Computed values

| Formula | Space group | System | Functional | Remark | Result | experiment |
|---|---|---|---|---|---|---|
| rhombohedral ordered In0.25Al0.75As0.75Sb0.25(11-20) surface | No. 160 | 6.3-Å-thick slab | r²SCAN | - | specific surface energy 0.7 J/m2 | - |
| TiNiAl3 | Cmcm | - | r²SCAN | - | mass per unit volume 4.328 g/cc; average nearest-neighbor distance 2.563 Å; lattice parameter a 4.117 Å; b 17.51 Å; cell parameter along the c axis 3.993 Å; mean separation ⟨d⟩ between titanium and its 12 closest neighbors 2.722 Å | - |
| tetragonal FeTa2B2 | No. 127 | neutral tantalum-on-iron antisite, 30-atom supercell | HSE | - | electronic DOS in a window of about ±0.4 eV centered on the Fermi energy 0.210 states/eV per atom; spin polarisation near the Fermi level -0.87 %; total magnetization of the cell 11.69 μB; largest atomic spin magnetic moment 2.710 μB | - |
| trigonal ordered HfS1.5Se0.5 | No. 156 | - | MGGAC | - | computed max. energy gap near EF 1.257 eV; computed ε(lowest unoccupied) − ε(highest occupied) 1.257 eV | - |
| orthorhombic GaTa5B2 | No. 69 | neutral gallium-on-tantalum antisite (14-fold site), 32-atom simulation cell, with respect to the elemental phases | HSE | doubtful: it includes the strain energy of another functional's geometry | formation energy 1.3 eV | - |
| rhombohedral Ga4CuNi2Y(11-20) surface | No. 166 | 6.1-Å-thick slab | HSE | - | work function φ 4.4 eV | - |
| HfPt7 | I4/mmm | - | r²SCAN | - | ΔEf -0.6 eV per atom | - |
| MnZrGe | - | thin film exposing the (001) face, ~14 Å thick, indexed on the ordered crystal's axes | HSE | - | net magnetization 0.9 μB/atom | - |
| Cu3Au-type Cu3Pd | - | gold incorporated on the copper sublattice, 16.7% Au substitution | HSEsol | - | electronic DOS in a window of about ±0.4 eV centered on the Fermi energy 0.206 states/eV per atom | - |
| zircon-type scandium vanadate | No. 141 | - | HSE | - | computed max. energy gap near EF 4.170 eV; computed ε(lowest unoccupied) − ε(highest occupied) 4.170 eV | optical gap = 3.49 eV (77 K, lowest band of the luminescence excitation spectrum) |
| ZrSn2Se6 | P-31m | - | r²SCAN | doubtful: it includes the strain energy of another functional's geometry | ΔEf -0.7 eV per atom | - |
| monoclinic Na2GeS3 | No. 14 | arsenic incorporated on the sulfur sublattice (5-fold site), substitution level 1/12 | r²SCAN | - | ΔE_sub 2.5 eV | - |
| keatite (silica) | No. 96 | selenium incorporated on the oxygen sublattice (site 1 of 3), substitution level 1/24 | r2SCAN0 | - | computed max. energy gap near EF 6.491 eV; computed ε(lowest unoccupied) − ε(highest occupied) 6.491 eV | undoped SiO2 (amorphous): band gap = 8.9 eV (approximate) |
| rhombohedral SrLi4As2(11-20) surface | No. 166 | 6.6-Å-thick slab | r²SCAN | - | specific surface energy 0.9 J/m2 | - |
| tetragonal RhCaSi(101) surface | No. 129 | 14.0-Å-thick slab | HISS | - | work function φ 4.3 eV | - |
| Ti3MoRh | Cmcm | (001) surface, 8.8 Å film | GGA-PBEsol | - | computed E_gap 0.0 eV | - |